Simulation summary

MgYCuP2 [P3m1, No. 156] was studied in MS-B86bl, where its volume equals 19.2 Å3/atom.
Sn2Ge2SPoTe2 [Fmm2] (1 + 1 superlattice) was studied in PET-MAD-S 1.6 (machine-learned potential), where its volume equals 30.7 Å3/atom.
Cu2GeSSe2 [Cmc21] was studied in N12, where its volume equals 20.2 Å3/atom.
Rb2SrCaAs2 [P-4m2] was studied in PET-OMat-S (machine-learned potential), where its volume equals 38.2 Å3/atom.
TaNbPd6 [P21/m, No. 11] (2 + 2 superlattice) was studied in SOGGA, where its volume equals 14.8 Å3/atom.
Within r²SCAN, PdPtTe2 [P-6m2] (4 + 4 superlattice) is found to have a volume of 21.8 Å3/atom.
Within PBEsol, Ta3Nb3Te2 [R32, No. 155] (1 + 1 superlattice) is found to have a volume of 17.9 Å3/atom.
MoNi3Cu2Pd2 [Pm] (2 + 2 superlattice) was studied in r²SCAN, where its volume equals 12.5 Å3/atom.
Within PET-OMat-S (machine-learned potential), SrCaMg2Cu4 [P4/mmm, No. 123] (2 + 2 superlattice) is found to have a volume of 19.9 Å3/atom.
TaTi [P-6m2, No. 187] (3 + 3 superlattice) was studied in PBEsol, where its volume equals 17.4 Å3/atom.
Within r²SCAN+D3(BJ), BaSrAt4 [P-3m1, No. 164] (1 + 1 superlattice) is found to have a volume of 51.8 Å3/atom.
Within r²SCAN, TaMnNi2 [I4/mmm, No. 139] is found to have a volume of 12.7 Å3/atom.
Within SevenNet-0 (machine-learned potential), IrNi3 [Imm2, No. 44] is found to have a volume of 11.9 Å3/atom.
HP3-SiS2 was studied in WC, where its volume equals 21.7 Å3/atom. As measured, it has a volume of 21.34 Å³/atom (diffraction).
Within EAM (force field), Co4Ni [Immm, No. 71] is found to have a volume of 11.1 Å3/atom.
Within r²SCAN+D3(BJ), SnTeSe [P3m1, No. 156] (3 + 3 superlattice) is found to have a volume of 29.4 Å3/atom.
Within r²SCAN, LaScAl2O6 [P4/mmm] (1 + 1 superlattice) is found to have a volume of 10.1 Å3/atom.
Within PBEsol, Fe4MnCoPt4Ni2 [P4mm] (2 + 2 superlattice) is found to have a volume of 12.7 Å3/atom.
NbRu2Al [P4/mmm] was studied in PET-OMat-S (machine-learned potential), where its volume equals 14.9 Å3/atom. In experiments on NbRu2Al (Fm-3m), the volume is 14.43 Å³/atom (diffraction).
AlY3C [Pm-3m, No. 221] was studied in r²SCAN, where its volume equals 23.4 Å3/atom.
MoWBC2 [Imm2, No. 44] (3 + 3 superlattice) was studied in r²SCAN, where its volume equals 9.3 Å3/atom.
Cs3Rb3TeSe5 [P31m, No. 157] (1 + 1 superlattice) was studied in PBEsol, where its volume equals 41.0 Å3/atom.
fergusonite YNbO4 [C2/c] was studied in HSE06, where its volume equals 12.2 Å3/atom. When it is measured, the volume is 12.36 Å³/atom (diffraction).
LaNbO4 [Cmc21, No. 36] was studied in MACE-MPA-0 (machine-learned potential), where its volume equals 14.2 Å3/atom. When LaNbO4 (C2/c) is measured, the volume is 13.95 Å³/atom (diffraction).
Al2SbAs [P-6m2, No. 187] (3 + 3 superlattice) was studied in PBEsol, where its volume equals 20.5 Å3/atom.
Within HSE06+D3(BJ), LiTlBr2Cl2 [Cm, No. 8] (1 + 1 superlattice) is found to have a volume of 25.0 Å3/atom.
Sc4Mn2Fe2Si3Ge [Pm] (2 + 2 superlattice) was studied in PET-OMat-S (machine-learned potential), where its volume equals 15.6 Å3/atom.
NbSe2 [R3m, No. 160] was studied in rev-vdW-DF2, where its volume equals 21.5 Å3/atom. Measurements on NbSe2 (P-6m2) find a volume of 21.56 Å³/atom (diffraction).
MgCo2Zn3SnSi [P3m1, No. 156] (1 + 1 superlattice) was studied in r²SCAN, where its volume equals 14.8 Å3/atom.
BaCaSi4 [P6/mmm, No. 191] (1 + 1 superlattice) was studied in LDA, where its volume equals 21.3 Å3/atom.
Within PBEsol, Cr4CoRh [Pmma] (2 + 2 superlattice) is found to have a volume of 11.5 Å3/atom.
NdGa2Sb [P4/mmm, No. 123] was studied in r²SCAN, where its volume equals 23.0 Å3/atom.